Simulation summary

Th3P4-type Sm3S4, lattice parameters set to La3S4 values by HSE => magnetic moment 2.29 Bohr magnetons per atom
IrCu5 in P4/mmm by r²SCAN => density ρ 11.73 g/cm3, nearest-neighbor distance averaged over all atoms 2.528 Å, lattice parameter a 2.615 Å, avg. NN distance at the Ir site (12 neighbors) 2.629 Å
CdPt6Sc in #123, lattice parameters set to ScPt6Zn values by optB88-vdW => electronic DOS in a window of about ±0.2 eV centered on the Fermi energy 0.807 states/eV per atom
sulfur in #139, 3 GPa by r2SCAN+D3(BJ) => electronic DOS in a window of about ±0.2 eV centered on the Fermi energy 0.290 states/eV per atom, Fermi velocity averaged over the Fermi surface 9.758 10⁵ m/s
Pt2Si3 in #194, +1% strain along [11-20], no Poisson relaxation by GGA-PBEsol => electronic DOS in a window of about ±0.2 eV centered on the Fermi energy 0.294 states/eV per atom, elastic strain energy 1.127 meV per atom, applied uniaxial stress (σ > 0 for tension) 2.282 GPa
Ga2Al4P5As in Cm, +2% biaxial strain in the (001) plane by r²SCAN => lattice parameter a 13.15 Å, cell parameter along the b axis 3.968 Å, lattice parameter c 10.85 Å, density ρ 3.100 g/cm3, nearest-neighbor distance averaged over all atoms 2.386 Å, shortest Ga–neighbor distance in the first coordination shell 2.369 Å
AlGaCu2Se4 in #39, under biaxial strain of +3.6% in the (001) plane, other dimensions fixed by GGA-PBEsol => elastic strain energy 23.91 meV per atom, average in-plane normal stress (+ tensile, − compressive) 4.583 GPa
Hg2Mg4STe5 in #156 by r²SCAN => electronic DOS in a window of about ±0.4 eV centered on the Fermi energy 0.255 states/eV per atom
Co3FeSc2 in #166, under biaxial strain of +1.6% in the (0001) plane, other dimensions fixed by DFT-LDA => magnetic moment 0.39 Bohr magnetons per atom
Hf3NbO8 in P-4m2, -0.75% biaxial strain in the (001) plane by GGA-PBEsol => volume per atom 10.6 Å^3/atom
ZrLuSi2 in #38 by HSE => volume per atom 18.6 Å^3/atom
HgCu2GeSe3Te in #8, [010] axis strained uniaxially by +1.2% by PET-MAD-S 1.6 (machine-learned potential) => volume per atom 24.7 Å^3/atom
MnPbBa2O6 in #164, 120° magnetic spiral by LDA+U => magnetic moment 0.00 Bohr magnetons per atom
AlRhCo in #216 by RPA@PBEsol (remark: doubtful: it includes the strain energy of another functional's geometry) => formation energy -0.08 eV atom⁻¹
LaOH in #216 by PBEsol+D3(BJ) => hole effective mass m_h* harmonically averaged over directions 1.363 m_0
iridium tetrafluoride in #43 by CHGNet 0.3.0 (machine-learned potential) (remark: doubtful: it relaxed to a cell whose proportions differ from the given one's by over 8%) => volume per atom 14.2 Å^3/atom
Pd6FeMg in #42 by GGA-PBEsol => electronic DOS in a window of about ±0.4 eV centered on the Fermi energy 0.898 states/eV per atom, spin polarisation in the vicinity of the Fermi level -24.44 %, largest on-site spin moment 3.237 μ_B
manganese niobate in #136, lattice parameters set to CuNb2O6 values by r2SCAN+rVV10 => largest on-site spin moment 4.167 μ_B
tin disulfide in #227 by r²SCAN => calculated lowest direct bandgap 1.615 eV; vs observed: SnS2 (P-3m1): smallest direct gap = 2.88 eV (optical measurement)
ordered GeSe0.75Te0.25 in #6, [010] axis strained uniaxially by -0.8% by r2SCAN+rVV10 => conduction-band effective mass 0.28 m_0
Sc2Pd4ZnIn in R-3m, -0.75% biaxial strain in the (11-20) plane by GGA-PBEsol => electronic DOS in a window of about ±0.2 eV centered on the Fermi energy 0.537 states/eV per atom, elastic strain energy 1.287 meV per atom, average in-plane normal stress (+ tensile, − compressive) -1.675 GPa
Sn2Cu3Ag3 in #160, 6 GPa by DFT-LDA => electronic DOS in a window of about ±0.2 eV centered on the Fermi energy 0.214 states/eV per atom
Ba4PI5 in Immm by r²SCAN (remark: doubtful) => conduction-band effective mass 0.53 m_0
In4AlN5 in Cm, -1% biaxial strain in the (001) plane by r²SCAN => volume per atom 14.3 Å^3/atom
Ag8Ta in #139, 2 GPa by GGA-PBEsol => electronic DOS in a window of about ±0.2 eV centered on the Fermi energy 0.392 states/eV per atom
AlKSe2O8 in #164, 8 GPa by r²SCAN => volume per atom 12.6 Å^3/atom
IrCo3 in #71 by GGA-PBEsol => magnetic moment 1.42 Bohr magnetons per atom
Cd4FeHf in #216 by SevenNet-l3i5 (machine-learned potential) (remark: not the ground state) => polycrystalline longitudinal elastic wave velocity v_l 2.977 km/s, transverse elastic wave velocity in the polycrystal 1.351 km/s, elastic-constant Debye temperature T_D 166.7 K
RuNi4 in Immm by GGA-PBEsol => volume per atom 11.0 Å^3/atom
CaMnTeSO8 in P3m1 by PBEsol+SOC => magnetic moment 0.42 Bohr magnetons per atom
Sc6S2Se2Te5 in #12, 1.5 GPa by HSE06+D3 (remark: doubtful: the result may have an error that comes from the set-up or the analysis) => distance from Sc to its farthest first-shell neighbor 2.952 Å
InGa3AsBi3 in #38 by PET-OMat-S (machine-learned potential) => shear modulus (VRH average) 19.44 GPa, Hill Young's modulus E_H 49.63 GPa, Poisson's ratio (Hill) 0.277, polycrystalline longitudinal elastic wave velocity v_l 3.107 km/s, transverse elastic wave velocity in the polycrystal 1.726 km/s, elastic-constant Debye temperature T_D 179.1 K